We ran hybrid DFT (HSE06) on BaGe<sub>4</sub>O<sub>9</sub> (space group C2, No. 5) and found that its net magnetic moment is 0.00 μB per atom.

When Mg2HgCdS4 (space group I-42m) is calculated with r2SCAN+U, scaled to measurement, the energy of Mn²⁺'s emission from r2SCAN+U is 2.13 eV.

We ran r2SCAN+U on Fe<sub>2</sub>Ge<sub>3</sub>O<sub>8</sub> (space group C2/m, No. 12) and found that its calculated least direct gap is 1.95 eV.

When InB<sub>3</sub>O<sub>6</sub> (space group Ibam, No. 72) is calculated with the study of doping limits (r2SCAN, against HSE06's band edges), the n-type doping limit below the conduction-band bottom is -0.05 eV.

We ran r2SCAN+rVV10 on NdTe<sub>3</sub> (space group Cmcm, No. 63) and found that its volume is 31.4 Å³ per atom. In experiments on NdTe3 (Ama2), the volume is 30.64 Å³/atom (diffraction).

We ran DFT (r2SCAN) on Hf<sub>15</sub>TcO<sub>32</sub> (space group Cm, No. 8) (remark: the magnetic order is undecided) and found that its largest atomic moment is 1.66 μB, its magnetisation is 0.07 T and its lead of parallel spins over the best other order is 0.0 meV per magnetic atom.

When Y3InN2 (space group P63/mmc) is calculated with DFT (r2SCAN), the elongation of the equilibrium shape is 1.4, the flatness of the equilibrium shape is 1, the share of the equilibrium shape on its main form of face is 45 %, the mean surface energy of the equilibrium shape is 1.23 J/m², the formation energy of a 5 nm particle is -1.280 eV per atom and the sphericity of the equilibrium shape is 0.92.

We ran r2SCAN+rVV10 on the V<sub>Te</sub><sup>0</sup> defect in Ag<sub>2</sub>ZnSiTe<sub>4</sub> (space group I-42m, No. 121) and found that its change of the net moment by a vacancy is 0.00 μB.

When SbAsSe<sub>3</sub> (space group Pnma, No. 62) is calculated with DFT (r2SCAN), the density is 5.36 g/cm³, the energy above competing phases is 23 meV/atom and the cohesive energy is 2.79 eV/atom.

When KAgBiCl5 (space group C2/c) is calculated with DD-r2SCANH with spin-orbit coupling, the calculated band gap is 4.00 eV.

When the (112) face of LaCu<sub>2</sub>Ge<sub>2</sub> (space group I4/mmm, No. 139) is calculated with RPBE, the adsorption energy of whole N2 in RPBE is -0.14 eV.

We ran DFT (PBEsol) on the (0001) face of Ti<sub>2</sub>CSb (space group P6<sub>3</sub>/mmc, No. 194) and found that its surface energy is 1.35 J/m².

When orthorhombic LiMgN is calculated with hybrid DFT (HSE06), the calculated least direct gap is 3.48 eV. Measurements on LiMgN (alloy, Fm-3m) find a band gap of 3.2 eV (photoacoustic spectroscopy).

We ran r2SCAN+rVV10 on Hg<sub>2</sub>BeTe<sub>3</sub> (space group Cmc2<sub>1</sub>, No. 36) and found that its calculated band gap is 0.79 eV.

When the (101) face of Ta<sub>2</sub>OsB<sub>2</sub> (space group P4/mnc, No. 128) is calculated with BEEF-vdW, on RPBE's structures, the adsorption energy of H by BEEF-vdW is -0.65 eV.

We ran r2SCAN+rVV10 on HfGeSe<sub>3</sub> (space group Pnma, No. 62) and found that its energy of the cheapest swap of two unlike atoms is 2.23 eV.

We ran G₀W₀@r2SCAN on Cd3BeS4 (space group I-42m) and found that its calculated excess of the least direct gap over the band gap by G0W0, before the exciton is 0.00 eV.

When CsCl-type TmCd is calculated with DFT (r2SCAN) (remark: 4f moments left out), the net magnetic moment is 0.00 μB per atom.

When eta-Hf<sub>3</sub>N<sub>2</sub> is calculated with DFT (PBEsol), the formation energy is -1.57 eV per atom.

When the V<sub>N</sub><sup>0</sup> defect in ZnTiN<sub>2</sub> (space group P3m1, No. 156) (N-rich) is calculated with DFT (r2SCAN), the formation energy is 1.68 eV.

We ran G0W0 with spin-orbit coupling on Bi<sub>15</sub>ScO<sub>24</sub> (space group Pm, No. 6) and found that its calculated band gap is 2.66 eV.

We ran DFT (r2SCAN) on AlGeO<sub>2</sub> (space group R-3m, No. 166) and found that its shear modulus is 97 GPa and its Young's modulus is 242 GPa.

We ran DFT (r2SCAN) on the (101) surface of NdCo9Ga4 (space group I4/mcm) and found that its surface energy is 1.89 J/m².

We ran DFT (r2SCAN) on Ca2ZnSi3 (space group Fmmm) and found that its volume is 20.7 Å³ per atom.